First-principles data

We ran PET-MAD-S 1.6+D3(BJ) (machine-learned potential) on monoclinic Hg3Bi2S2Cl8 in C2/m, monoclinic ((100)-plane biaxial strain: +0.8%) and found that its average volume per atom is 27 Å³ per atom. In the lab, unstrained Hg3Bi2S2Cl8 (C2/m) shows a volume of 26.40 Å³/atom (293 K, diffraction).

We ran GW (G₀W₀@PBE) on tetragonal CdZn2O3 in I-4m2, tetragonal (cell parameters taken from MgZn2O3) and found that its theoretical min. direct gap is 1.025 eV.

When orthorhombic VCrB4 in Pmma, orthorhombic (cell parameters taken from VWB4) is calculated with AM05, the electronic density of states near the Fermi level (within about 0.4 eV) is 0.563 states/eV per atom, the spin polarization near the Fermi level is 24.92 % and the largest on-site spin moment is 1.515 μB.

We ran BLYP on PuTe in Pm-3m and found that its Debye temperature from elastic constants is 152.2 K.

We ran PBEsol on rhombohedral Sr4N2FCl in R-3m, rhombohedral (remark: doubtful) and found that its harmonic mean of the directional hole effective masses is 2.542 m_e.

We ran DD-RSH-CAM on rhombohedral rubidium lead tribromide (RbPbBr3) in R-3c, rhombohedral and found that its theoretical min. direct gap is 3.635 eV.

We ran rev-vdW-DF2 on NbMoTe4 in P-3m1 (+2% biaxial strain in the (0001) plane) (remark: doubtful: two programs disagree under rev-vdW-DF2) and found that its energy difference ΔE with respect to the unstrained lattice is 7.976 meV per atom.

When WC-type molybdenum monocarbide (uniaxially strained by +1% along [1-100]) is calculated with PBEsol, the theoretical energy band gap is 0.0 eV. Measurements on unstrained MoC (NaCl type, Fm-3m) find a band gap of 0 eV (a metal, no gap).

We ran r2SCAN on cubic PtLi7 in Fm-3m, cubic ((001)-plane biaxial strain: +3%, cell clamped out of plane) and found that its energy difference ΔE with respect to the unstrained lattice is 4.202 meV per atom.

When hexagonal Mn3ZnGe2 in P6/mmm, hexagonal is calculated with LDA, the net magnetic moment μ is 0.0 μ_B/atom.

We ran SCAN0 on trigonal Sn2PtS3Se3 in P3m1, trigonal ((0001)-plane biaxial strain: +1.6%) and found that its theoretical energy band gap is 1.7 eV.

When trigonal Pb5Si10C in P3m1, trigonal (cell parameters taken from Sn5Si10C) is calculated with SCAN, the electronic density of states near the Fermi level (within about 0.4 eV) is 0.254 states/eV per atom.

When C8H6I4 in P-1 (at 1.5 GPa) is calculated with r²SCAN+D3(BJ) (remark: without LO-TO splitting), the highest optical phonon frequency at Γ is 3187 cm^-1.

We ran LDA on monoclinic ZnCd5Se3Te3 in Pm, monoclinic (remark: doubtful: it includes the strain energy of another functional's geometry) and found that its ΔHf is -0.4 eV/atom.

When triclinic Al5GaAs5Se in P1, triclinic is calculated with r²SCAN+SOC, the electronic density of states near the Fermi level (within about 0.4 eV) is 0.283 states/eV per atom.

When orthorhombic Sc4GeTe3 in Cmmm, orthorhombic (Immm ordered phase, 42% dissimilar pairs) is calculated with r2SCAN, the electronic density of states near the Fermi level (within about 0.4 eV) is 0.489 states/eV per atom and the configurational energy (Cmmm ordering taken as zero) is -0.001 meV per atom.

When tetragonal MnCo in P4/mmm, tetragonal is calculated with r²SCAN+SOC (remark: not the ground state; doubtful), the electronic density of states near the Fermi level (within about 0.2 eV) is 1.019 states/eV per atom, the largest on-site spin moment is 1.861 μB and the max. abs. orbital moment on a single atom is 0.032 μB.

We ran PBEsol on tetragonal germanium diselenide (GeSe2) in I-42d, tetragonal ((001)-plane biaxial strain: +0.8%) and found that its harmonic mean of the directional hole effective masses is 0.391 m_e, its energy difference ΔE with respect to the unstrained lattice is -0.039 meV per atom and its avg. in-plane stress (+ = tension) is 0.075 GPa.

When Ni3AgCu2Sn2 in R3m is calculated with vdW-DF3-opt2, the electronic density of states near the Fermi level (within about 0.2 eV) is 0.470 states/eV per atom.

When rhombohedral SnPbAs2 in R3m, rhombohedral (+1.2% shear deformation between [11-20] and [1-100]) is calculated with r²SCAN+rVV10, the electronic density of states near the Fermi level (within about 0.2 eV) is 0.418 states/eV per atom, the mean Fermi velocity ⟨vF⟩ is 7.864 10⁵ m/s, the energy difference ΔE with respect to the unstrained lattice is 0.369 meV per atom and the τ_shear is 0.387 GPa.

When tetragonal FrK2NbO4 in I-42m, tetragonal is calculated with B3PW91, the theoretical min. direct gap is 5.503 eV.

We ran LDA on V in Im-3m (+0.75% uniaxial strain along [111]) and found that its electronic density of states near the Fermi level (within about 0.2 eV) is 1.713 states/eV per atom, its mean Fermi velocity ⟨vF⟩ is 4.149 10⁵ m/s, its energy difference ΔE with respect to the unstrained lattice is 0.061 meV per atom and its longitudinal stress in uniaxial tension (+) or compression (−) is 0.338 GPa.

When Pd3Ni13 in P-6m2 (at 5 GPa) is calculated with r2SCAN, the electronic density of states near the Fermi level (within about 0.4 eV) is 1.150 states/eV per atom, the spin polarization near the Fermi level is -75.59 % and the largest on-site spin moment is 0.853 μB.

We ran rVV10 on hexagonal silicon ditelluride (SiTe2) in P63/mmc, hexagonal and found that its total energy relative to the octahedrally coordinated 1T polytype is 161.8 meV per atom.